Simulation summary

compound & space group & system & observed & theory & remark & result \\
\hline
HoRh$_{2}$ & Fd-3m, No. 227 & - & a = 7.426 Å (C15 Cu2Mg type) & DFT (LDA) & - & a 7.346 Å \\
half-Heusler MnNiSb & - & - & ordered moment 3.85 μB (half-Heusler, for Mn, spin moment only, XMCD sum rules), ordered moment 0.19 μB (for Ni, 15 K, polarized neutron scattering) & vdW-DF3-opt2 & - & μ$_{spin}$(Mn) 3.57 Bohr magnetons; μ$_{spin}$(Ni) 0.30 Bohr magnetons \\
NaClO3 & P213 & - & - & rVV10 & - & theoretical E$_{g}$^dir 5.33 eV \\
Ba3P3O10Cl & Pca21 & - & - & DFT-HSE06 & - & theoretical E$_{g}$^dir 7.02 eV \\
tausonite (SrTiO$_{3}$) & - & - & refractive index 2.38 (cubic perovskite, single crystal, n0); SrTiO3 (phase not stated): size of the birefringence 0.001 (single crystal, 99% 18O-substituted, ferroelectric, approximate low-temperature maximum, zero field, rotating analyzer) & DFT (LDA) & of the electrons alone, at long wavelengths & refractive index 2.51; birefringence Δn 0.000 \\
K$_{3}$Cr$_{2}$P$_{3}$S$_{12}$ & P2$_{1}$/c, No. 14 & - & - & r2SCANh & - & theoretical E$_{g}$^dir 2.98 eV \\
B20 RuGe & P2$_{1}$3, No. 198 & - & a = 4.847 Å (X-ray diffraction) & r2SCAN+D3 & - & a 4.830 Å \\
IrGe & Pnma & on the r2SCAN structure & formation enthalpy -66.2 kJ/mol (by direct synthesis calorimetry) & RPA & - & heat of formation -0.32 eV/atom \\
cubic Cs$_{2}$AgBiCl$_{6}$ & - & - & a = 10.793 Å (cubic double perovskite, single crystal, 298 K, single-crystal X-ray diffraction) & rev-vdW-DF2 & - & a 10.771 Å \\
sulvanite Cu3VS4 & P-43m & - & - & DFT-r2SCAN & - & frequency of the highest optical mode at Γ with LO–TO splitting 460 cm-1 \\
rock-salt NaBr & Fm-3m & - & a = 5.96 Å (cubic, single crystal) & revTPSS & - & a 5.996 Å \\
Ag$_{2}$MoO$_{4}$ & Fd-3m, No. 227 & - & a = 9.318 Å (298 K, diffraction) & DFT (LDA) & - & a 9.069 Å \\
LiMgVO$_{4}$ & Cmcm, No. 63 & - & - & DFT-PBEsol & - & heat of formation -2.56 eV/atom \\
MoBr$_{3}$ & Pmmn, No. 59 & - & - & DFT-r2SCAN & - & μ$_{spin}$(Mo) 1.93 Bohr magnetons \\
BN & F-43m, No. 216 & - & formation enthalpy -266.9 kJ/mol (powder, 298.15 K, fluorine bomb calorimetry) & revPBE+D3 & - & heat of formation -1.24 eV/atom \\
CoBr2 & P-3m1 & - & - & revPBE & it relaxed far from the starting structure; in its own antiferromagnetic order & magnetization M 0.00 μB per atom \\
alpha-Ti & - & - & shear modulus 44.8 GPa (polycrystal, annealed), Young's modulus 117 GPa (hcp), Poisson's ratio 0.34 (hcp), C11 162.4 GPa (α, hexagonal close-packed, single crystal, 298 K, adiabatic), C12 92 GPa (hcp, single crystal, 298 K), C13 69.4 GPa (single crystal) & DFT-HSE06 & - & shear modulus (isotropic average) 73.3 GPa; polycrystalline elastic modulus E 185 GPa; Poisson coefficient ν in the isotropic approximation 0.259; second-order elastic constant C$_{11}$ 225 GPa; second-order elastic constant C$_{12}$ 83.9 GPa; second-order elastic constant C$_{13}$ 75.1 GPa \\
zinc-blende GaP & - & - & highest zone-centre phonon 367 cm⁻¹ (zinc blende, Raman spectroscopy) & RPBE & without LO-TO splitting & highest phonon wavenumber at q = 0 (without LO–TO splitting) 336 cm-1 \\
danburite (CaSi$_{2}$B$_{2}$O$_{8}$) & - & - & - & r2SCAN0 & - & theoretical E$_{g}$^dir 8.87 eV \\
TlCl & Pm-3m & on the r2SCAN+rVV10 structure & cohesive energy 121.7 kcal/mol & AFQMC & - & cohesion energy 3.01 eV/atom \\
Be & P6$_{3}$/mmc, No. 194 & - & shear modulus 147 GPa (isotropic), Young's modulus 303 GPa (hcp), Poisson's ratio 0.05 (293 K), C11 293.6 GPa (single crystal, 300 K), C12 27 GPa (hexagonal, single crystal, 298 K, adiabatic), C13 14 GPa (hcp, single crystal, 298 K) & revTPSS & - & shear modulus (isotropic average) 161 GPa; polycrystalline elastic modulus E 336 GPa; Poisson coefficient ν in the isotropic approximation 0.0450; second-order elastic constant C$_{11}$ 317 GPa; second-order elastic constant C$_{12}$ 27.3 GPa; second-order elastic constant C$_{13}$ 8.9 GPa \\
cubic Laves phase LaAl$_{2}$ & Fd-3m, No. 227 & - & - & PBE0 & - & volume 22.4 A^3/atom \\
zinc-blende InP & - & - & zone-centre TO phonon 9.11 THz (cubic) & optB88-vdW & - & zone-center transverse-optic mode frequency ω$_{TO}$ 286 cm-1 \\
PrAs & Fm-3m, No. 225 & - & volume 26.96 Å³/atom (diffraction) & B3LYP & - & volume 29.3 A^3/atom \\